DFT results

Task: estimate the HSE06+D3 result for MgGeO3 (P21/m).
Answer: calculated band gap 5.2 eV
Experiment gives MgGeO3 (Pbca) an optical gap of 5.68 eV (polycrystal, 295 K, diffuse reflectance).

Task: estimate the SG4 result for Hf2TiNi4Ge4 (Immm) (+1.6% uniaxial strain along [010]).
Answer: density of states within about 0.4 eV of the Fermi level 0.457 states/eV per atom, energy relative to the unstrained cell 2.097 meV/atom and uniaxial stress, positive in tension 3.156 GPa

Q: What does DFT-HSE06 give for BaVF6 (R-3, No. 148)?
A: The net magnetic moment is 0.1 μB/atom.

Q: What does PET-MAD-S 1.6 (machine-learned potential) give for Zr2PdZn (Fm-3m, No. 225)?
A: The lowest optical phonon at the zone centre (negative if imaginary) is 70.79 cm⁻¹.

Task: estimate the CAM-B3LYP result for Cd2HgS2Te (Cm, No. 8).
Answer: calculated smallest direct gap 3.456 eV

Q: What does DFT-r2SCAN give for La2Ni3 (P-3m1)?
A: The calculated band gap is 0.0 eV.

Q: What does OFR2 give for Pt2HgSn4 (R-3m, No. 166)?
A: The density of states within about 0.2 eV of the Fermi level is 0.340 states/eV per atom.

Q: What does rVV10 give for C16H4F6P2O2 (P-1, No. 2)?
A: The mean electron effective mass is 3.39 m_e.

Task: estimate the DFT-r2SCAN result for Ga4AlBAs6 (P3m1, No. 156).
Answer: elastic constant C33 175.0 GPa, elastic constant C44 45.14 GPa, Poisson's ratio (Hill average) 0.240, Vickers hardness (empirical estimate) 7.469 GPa, longitudinal speed of sound in a polycrystal 5.390 km/s and transverse speed of sound in a polycrystal 3.153 km/s

Task: estimate the DFT-r2SCAN result for SrCa5Se6 (C2/m, No. 12).
Answer: formation energy -2.3 eV/atom

Q: What does rev-vdW-DF2 give for niobium(IV) sulfide (NbS2) (P-6m2, No. 187)?
A: The volume is 21 Å³/atom.

Task: estimate the DFT-PBEsol result for ordered Ge0.5Sn2.5C (Pm, No. 6) (remark: doubtful: the k-mesh, or the interpolation on it, may be too coarse).
Answer: density of states within about 0.2 eV of the Fermi level 0.441 states/eV per atom

Task: estimate the DFT-r2SCAN result for Mg2Pd6B (Fm-3m, No. 225).
Answer: density of states within about 0.2 eV of the Fermi level 0.275 states/eV per atom, shear modulus (Hill average) 54.05 GPa, Young's modulus (Hill average) 144.8 GPa, elastic constant C11 203.1 GPa, elastic constant C12 124.6 GPa and elastic constant C44 66.92 GPa

Task: estimate the r2SCAN+rVV10 result for Hf2Pt2S3Se5 (Pm, No. 6).
Answer: formation energy -1.0 eV/atom

Task: estimate the DFT-HSE06 result for Mg3Hg2STe4 (R3m, No. 160) (+1% [1-100] uniaxial strain).
Answer: calculated band gap 1.1 eV

Q: What does DFT-HSE06 give for Cs2PtCl4IBr (I4mm, No. 107)?
A: The calculated smallest direct gap is 2.377 eV.